First-principles data

Compound & Space group & Functional & Remark & Calculated band gap [eV] & observed \\
\hline
NaCl-type PmN & - & HSE06 & 4f levels left out & 0.6 & - \\
ZnZrSe₃ & P3̄m1 & evGW0 & - & 1.9 & - \\
Ag15GaSn7TcSe8S16 & P1 & r2SCAN+rVV10 & - & 0.3 & - \\
BaBeHF₃ & Pnma & G0W0 with spin-orbit coupling & - & 9.7 & - \\
cristobalite-type BAsO₄ & - & HSE06 & - & 6.9 & - \\
GdPaZr4O12 & C2/m & r2SCAN & - & 3.3 & - \\
MgHfN₂ & I4₁/amd & HSE06 & - & 1.8 & - \\
CaSn₂Te₃ & I4/mmm & HSE06 & - & 0.7 & - \\
CsCuBeTe₂ & Pbcm & HSE06 & - & 2.4 & - \\
Cd₃ZnO₄ & R32 & DD-RSH-CAM with spin-orbit coupling & - & 2.9 & Cd3ZnO4 (alloy, Fm-3m): optical gap 2.8 eV \\
Zn₄Se₃Cl₂ & I4̄m2 & HSE06 & - & 3.0 & - \\
PtRuP₈F₂₄ & Cmm2 & HSE06+D3 & - & 2.2 & - \\